NiPdSi [P4/nmm] was studied in MACE-MPA-0 (machine-learned potential), where its softest optical mode frequency at q = 0 (negative if unstable) equals 121.8 cm⁻¹.
Within DFT (PBEsol), lithium orthotellurate [R-3] is found to have a heat of formation of -1.85 eV/atom.
As measured, TiSe2 (P-3c1) has a band gap of 0.15 eV (film, 1 layer, 10 K, ARPES). Within HSE06+D3(BJ), TiSe2 [P63mc] (+1.6% biaxial strain in the (0001) plane, other dimensions held) (remark: doubtful) is found to have a computed direct gap E_g,dir of 0.673 eV.
SrCd3Ga2 [P6/mmm] was studied in DFT (LDA), where its heat of formation equals -0.23 eV/atom.
Within PET-MAD-S 1.6+D3(BJ) (machine-learned potential), RbPbBi [P63mc] is found to have a Hill shear modulus of 12.16 GPa, an aggregate Young's modulus Y (VRH) of 30.59 GPa, a stiffness matrix element C11 of 34.11 GPa, a stiffness matrix element C12 of 13.92 GPa, a stiffness matrix element C13 of 14.64 GPa and a stiffness matrix element C33 of 34.56 GPa.
Within r²SCAN+rVV10, SrCdSCl2 [P2/m] is found to have an electron effective mass m* of 0.28 m₀.
Within PET-OMat-S (machine-learned potential), Be4FeSi [F-43m] is found to have a softest optical mode frequency at q = 0 (negative if unstable) of 256.2 cm⁻¹.
Within GAM, AlAsC₂Mn₄ [P-6m2] (ferromagnetic order) (remark: doubtful: it relaxed to a cell whose proportions differ from the given one's by over 8%) is found to have a total magnetic moment per atom of 1.23 μB/atom.
Within rev-vdW-DF2, Hf₂S₄Se₂Sn [P3m1] (at 0.5 GPa) is found to have a mean atomic volume of 23.0 A^3/atom.
BaAg2 [P6/mmm] was studied in SG4, where its bulk modulus K equals 37 GPa.
Cl₆InTl [C2] ((001) in-plane biaxial strain of -3.6%, no out-of-plane cell relaxation) was studied in PBEsol+D3(BJ), where its electron effective mass m* equals 0.86 m₀.
Li₇Ni₂ [P-31m] (at the lattice parameters of Li₇Au₂) was studied in PBEsol+DMFT, where its maximum PM-phase persistent d-shell moment equals 0.286 μB, its largest instantaneous d-shell magnetic moment equals 0.948 μB and its quasiparticle mass renormalisation equals 1.682.
Br₆CsMnSc [P312] was studied in MS1, where its computed electronic band gap equals 2.92 eV.
Within DFT (r2SCAN), VSi3C4 [R3m] is found to have a computed electronic band gap of 0.00 eV.
Al₄Co₅Ti₃ [Pmm2] (under biaxial strain of +4.5% in the (010) plane) was studied in DFT (LDA), where its total magnetic moment per atom equals 0.00 μB/atom.
C10H10Cl2CdN6O2 [P-1] was studied in TASK (remark: doubtful), where its electron effective mass m* equals 6.14 m₀.
A15 PdV₃ (+2.4% shear, axes [110] and [001]) was studied in DFT (PBEsol), where its DOS within ~0.2 eV of E_F equals 1.596 states/eV per atom, its total energy per atom referenced to zero strain equals 1.530 meV per atom and its shear stress σ_s equals 1.592 GPa.
TiFeCoSi [P42/mmc] was studied in DFT (PBEsol), where its DOS within ~0.4 eV of E_F equals 0.743 states/eV per atom and its ΔE relative to the F-43m configuration equals 95.68 meV per atom.
Mg4La4BiSb3O2 [Amm2] was studied in DFT (r2SCAN), where its mean atomic volume equals 23.7 A^3/atom.
Cu3AsSe4 [Pc] was studied in PBEsol+D3(BJ) (remark: doubtful: it includes the strain energy of another functional's geometry), where its ΔE relative to the I-42m configuration equals 26.37 meV per atom.
As measured, SiC (3C, F-43m) has a smallest direct gap of 6.0 eV (298 K). Within r²SCANh, SiC [Pnnm] is found to have a computed direct gap E_g,dir of 1.962 eV.
Within DFT (LDA), paramontroseite vanadium dioxide [Pnma] is found to have a total magnetic moment per atom of 0.33 μB/atom.
Within r²SCAN+D3(BJ), CsPZn [P-6m2] (ε_[1-100] = -2.4%, uniaxial) is found to have a harmonic average of the effective mass of holes over crystal directions of 0.278 m₀, a total energy per atom referenced to zero strain of 4.924 meV per atom and a uniaxial stress (tension positive) of -2.368 GPa.
Within r²SCAN+D3(BJ), Br₆PdTe₂ [P-1] (at 2 GPa) is found to have a computed electronic band gap of 0.80 eV.